PBEsol predicts that the (11-20) face of La<sub>3</sub>P<sub>2</sub> (lanthanum phosphide) in R-3m (4.1 Å film) has a density of states within about 0.2 eV of the Fermi level of 1.310 states/eV per atom.
r2SCAN gives neutral yttrium on the scandium site (YSc) (8-fold site) in intermetallic YSc<sub>4</sub>Ir<sub>5</sub> in P4/mmm (40-atom cell, from the pure elements) a formation energy of 0.85 eV.
PBEsol gives intermetallic Sc<sub>5</sub>MnCu<sub>4</sub> in P4/mmm a lowest optical phonon at the zone centre (negative if imaginary) of 63.49 cm⁻¹.
HSE06 predicts that the (110) face of intermetallic Ni<sub>2</sub>AgCuIn<sub>8</sub> in P422 (9.3 Å film) (remark: doubtful) has a density of states within about 0.2 eV of the Fermi level of 0.457 states/eV per atom.
PET-MAD-S 1.6 (machine-learned potential) predicts that Au4In4SnBi3 in Pm has an elastic Debye temperature of 117.5 K.
PBEsol predicts that the neutral barium vacancy (VBa) (site 1 of 2) in Ba<sub>3</sub>Sc<sub>2</sub>HfO<sub>9</sub> (barium scandium hafnium oxide) in P-3m1 (30-atom cell) has a density of states within about 0.4 eV of the Fermi level of 0.949 states/eV per atom.
PBEsol predicts that CsRbBr2F2 in Cmcm has a static dielectric constant of 10.0.
PBEsol+D3 predicts that a neutral Sb-on-As antisite (site 1 of 2) in Al7As4Sb3 in Imm2 (70-atom cell) has a calculated widest gap near the Fermi level of 0.759 eV and a calculated gap between filled and empty levels of 0.759 eV. As measured, Al7As4Sb3 (alloy, F-43m) has a band gap of 1.64 eV (film, photocurrent spectrum).
MS-PBEl gives Ir4InSe8 in F-43m (remark: doubtful: it includes the strain energy of another functional's geometry) a formation energy of -0.24 eV per atom.
PBEsol+SOC gives Y8ZnAl2 in C2/m a density of states within about 0.4 eV of the Fermi level of 1.105 states/eV per atom.
PBEsol gives the (11-20) surface of hexagonal CsVCl3 in P63/mmc (14.4 Å film) (remark: not the ground state) a largest spin moment on one atom of 1.887 μB.
HSEsol gives Be<sub>3</sub>GeLi<sub>6</sub>Si<sub>2</sub> in Imm2 (remark: doubtful: it includes the strain energy of another functional's geometry) an energy of mixing from Li2BeSi and Li2BeGe in the F-43m structure of 0.020 meV/atom.
r2SCAN+D3(BJ) gives a sheet of TiMoS<sub>4</sub> (titanium molybdenum sulfide) in Cm (2 layers) a calculated band gap of 0.17 eV.
r2SCAN gives the (010) surface of TiWNi2Si2 in P21/m (7.2 Å film) a density of states within about 0.2 eV of the Fermi level of 0.798 states/eV per atom.
HSE06 gives the (010) surface of Cd4HgS4Se in Imm2 (8.3 Å film) a calculated smallest direct gap of 1.970 eV.
HISS predicts that the (11-20) face of intermetallic ZrAuIn in P6<sub>3</sub>mc (6.9 Å film) has a calculated band gap of 0.00 eV.